Task: estimate the DFT-r2SCAN result for Zr2Al5Si (C2/m).
Answer: density 4.21 g/cm³, energy above competing phases 6 meV/atom, cohesive energy 4.77 eV/atom and states at Fermi level 0.19 per eV per atom

Task: estimate the r2SCAN+U result for orthorhombic PtMgCu2O4 (Cmmm, no. 65).
Answer: largest atomic moment 0.62 μB, magnetisation 0.00 T and lead of parallel spins over the best other order -9.2 meV per magnetic atom

Task: estimate the DFT-HSE06 result for hexagonal Bi2Ge2Te5.
Answer: calculated least direct gap 1.03 eV

Q: What does DFT-r2SCAN give for monoclinic MgAg2SiTe4 (Pc, no. 7)?
A: The bulk modulus is 42 GPa.

Q: What does r2SCAN+rVV10 give for BiSb (P63mc)?
A: The formation energy is 0.14 eV/atom.

Task: estimate the r2SCAN+D4 result for Ge4Se3S (P-1).
Answer: lattice thermal conductivity in r2SCAN with dispersion forces at 300 K in the best direction 7.0 W/(m K)

Measurements on WBaO4 (I41/a) find a bulk modulus of 52 GPa (scheelite, 300 K, powder x-ray diffraction under pressure).
Q: What does r2SCAN+U give for scheelite-type WBaO4 (I4_1/a, no. 88)?
A: The bulk modulus is 63 GPa.

Task: estimate the r2SCAN+U result for orthorhombic MoAcO3 (Pnma, no. 62).
Answer: formation energy -2.94 eV/atom

Q: What does DFT-r2SCAN give for cubic Mo4AgNa3O12 (Im-3, no. 204)?
A: The volume is 11.4 Å³/atom.

Q: What does DFT-r2SCAN give for cubic RuMoGe (F-43m, no. 216)?
A: The magnetic moment is 0.00 μB/atom.

Q: What does r2SCAN+rVV10 give for tetragonal Al2CuKTe4 (I-4, no. 82)?
A: The density is 4.42 g/cm³, the energy above competing phases is 176 meV/atom and the cohesive energy is 3.32 eV/atom.

Q: What does DFT-r2SCAN give for the perovskite ScSmO3(121) surface (remark: 4f levels left out)?
A: The ionization potential is 6.36 eV.

Task: estimate the r2SCAN+U result for rhombohedral HgNi3O8Te2 (R-3m, no. 166).
Answer: formation energy -1.10 eV/atom

Task: estimate the DFT-HSE06 result for CuAsTe (Pnma).
Answer: volume 25.0 Å³/atom

Q: What does DFT-r2SCAN give for orthorhombic TcMoNb2B6 (Amm2, no. 38)?
A: The volume is 9.6 Å³/atom.

Q: What does r2SCAN, of the electrons alone, at long wavelengths give for rhombohedral B2P2O7F2 (R-3, no. 148)?
A: The birefringence is 0.073 and the refractive index is 1.530.

In the lab, ZnF2 (P42/mnm) shows a bulk modulus of 105 GPa.
Task: estimate the DFT-r2SCAN result for cubic ZnF2 (Pa-3, no. 205).
Answer: bulk modulus 132 GPa

Q: What does DFT-PBEsol give for monoclinic ZnIr5NiLi3 (Cm, no. 8)?
A: The density is 14.13 g/cm³, the energy above competing phases is 49 meV/atom and the states at Fermi level is 0.71 per eV per atom.

Task: estimate the DFT-r2SCAN result for the orthorhombic In2Ba5Se8(111) surface (Fmm2, no. 42).
Answer: surface energy 0.31 J/m2

Task: estimate the DFT-r2SCAN result for monoclinic ReCuBa2N4 (P2_1/m, no. 11).
Answer: density 6.90 g/cm³, energy above competing phases -81 meV/atom and cohesive energy 5.09 eV/atom

Task: estimate the DFT-PBEsol result for Ba5Pd4S2 (Immm).
Answer: bulk modulus 41 GPa

Q: What does r2SCANh give for Rh2O3(II)-type In2O3?
A: The magnetic moment is 0.00 μB/atom.

Task: estimate the DFT-r2SCAN result for hexagonal ordered K3Ta1.5Nb1.5O12B2 (P-62m, no. 189).
Answer: bulk modulus 134 GPa

Task: estimate the DFT-r2SCAN result for the tetragonal Bi12GeO20(100) surface (I-4, no. 82) (remark: perhaps lowered by a distortion).
Answer: surface energy 0.46 J/m2